crystal, symmetry, theory, result, experimental value
Ba6P2I3Br, C2/m, r2SCAN+rVV10, resistivity times mean free path along worst axis 38.8 ×10⁻¹⁶ Ω m², -
ordered Hf0.5Ti0.5Au3, Pmm2, r²SCAN, states at Fermi level with spin-orbit coupling 0.39 per eV per atom, -
K3Cu2O4, Cmcm, r²SCAN, shear modulus 18.5 GPa; Young's modulus 48.8 GPa; Poisson ratio 0.32; density 3.46 g/cm³; hydrostatic bulk modulus 44.3 GPa; universal anisotropy index 3.7, -
BaGa4Se7, Pc, r2SCAN+rVV10 shifted to the HSE06 gap, refractive index at 589 nm (along b) 2.67; refractive index at 589 nm (perpendicular to the ab plane) 2.71; refractive index at 589 nm (along a) 2.75, "refractive index = 2.4897 (at 1045 nm, least principal value)"